DFT results

crystal	symmetry	case	theory	remark	result	expt.
WVO4	#60	-	DFT (PBEsol)	not the ground state; doubtful	cell volume per atom 10.2 Å^3/atom	-
KLi6BiO6	#166	substitutional Sb on the Bi site, 1 of 4 replaced	TM	doubtful: it includes the strain energy of another functional's geometry	substitution energy E_sub -2.60 eV	-
AgCu2Zn3	P4/mmm	neutral Cu vacancy, 24-atom cell, from the pure elements	HSE06 hybrid DFT	doubtful: it includes the strain energy of another functional's geometry	ΔE_f 0.66 eV	-
BaPtP2	P2/m	-	OFR2	-	N(E) within ~0.4 eV of E_F 0.124 states/eV per atom	-
AuCuSn3	#2	neutral antisite Cu on the Au sublattice, cell size N_atoms = 30	DFT (PBEsol)	-	N(E) within ~0.4 eV of E_F 0.430 states/eV per atom	-
MnCo2Ge	Fm-3m	-	N12	-	N(E) within ~0.4 eV of E_F 0.411 states/eV per atom; DOS spin polarization near E_F 57.72 %; maximum spin magnetic moment on a single atom 2.993 Bohr magnetons	ordered moment 3.25 μB (for Mn, XMCD)
Co3Cu2Al8	#65	substitutional Fe on the Co site (8-fold site), 1 of 6 replaced	HISS	-	N(E) within ~0.4 eV of E_F 0.236 states/eV per atom	-
MgCu4In	F-43m	Zn substituting for In, 1 in 4	HSE06 hybrid DFT	-	N(E) within ~0.4 eV of E_F 0.332 states/eV per atom	-
Nb2VSe4	#12	-	MACE-MPA-0 (machine-learned potential)	not the ground state	cell volume per atom 19.7 Å^3/atom	-
Hf2Co3Al	P63/mmc	-	SevenNet-l3i5 (machine-learned potential)	-	bulk modulus B 170 GPa	-
Pt4ZnAl3	I4/mmm	(100) surface, 8.0 Å film	DFT (PBEsol)	doubtful	N(E) within ~0.2 eV of E_F 0.283 states/eV per atom	-
Mg3WO6	R-3	-	DFT (PBEsol)	-	average high-frequency dielectric constant 4.154; mean long-wavelength refractive index 2.038	-
Pb5S3Se2	#139	-	MACE-MPA-0 (machine-learned potential)	-	ΔE_f -0.55 eV/atom	-
3C-SiC	-	substitutional Mg on the Si site, 1 of 27 replaced	PET-OMat-S (machine-learned potential)	-	substitution energy E_sub 4.03 eV	-
RhPt8Al2 (0 0 1) surface	#12	5.9-Å-thick slab	DFT (PBEsol)	-	workfunction 4.87 eV	-
Ti3HfCN3	#221	substitutional Zr on the Hf site, 1 of 4 replaced	HSE06 hybrid DFT	-	substitution energy E_sub 0.07 eV	-
Pt2PdNi4	R3m	Al substituting for Ni (next to 9 Ni and 3 Pd), 6.25% Al	PBEsol+DMFT	-	maximum PM-phase persistent d-shell moment 0.556 Bohr magnetons; instantaneous d-shell moment (maximum over sites) 1.064 Bohr magnetons	-
HfNi2Si2 (1 0 0) surface	#139	7.4-Å-thick slab	DFT (PBEsol)	-	N(E) within ~0.2 eV of E_F 0.824 states/eV per atom	-
Fe2PtNi4 (0 1 0) surface	#8	5.1-Å-thick slab	r2SCAN+rVV10	doubtful: it includes the strain energy of another functional's geometry	specific surface energy 2.65 J/m2	-
RuFe2Al3	P4/mmm	-	HISS	-	net spin moment 0.83 μ_B/atom	-
RhPtSi	#216	neutral antisite Pt on the Rh sublattice, cell size N_atoms = 48	HSE06 hybrid DFT	-	N(E) within ~0.4 eV of E_F 0.240 states/eV per atom	-
BaSrAgSb	#216	-	DFT (PBEsol)	-	50th-percentile optical transition energy 0.657 eV	-
Zr6CuGa2	P31m	-	r2SCAN meta-GGA	-	length of lattice vector a 7.802 Å; c 3.450 Å	-
TiCoAl (1 0 0) surface	#107	5.6-Å-thick slab	PBEsol+SOC	doubtful: it includes the strain energy of another functional's geometry	specific surface energy 2.49 J/m2	-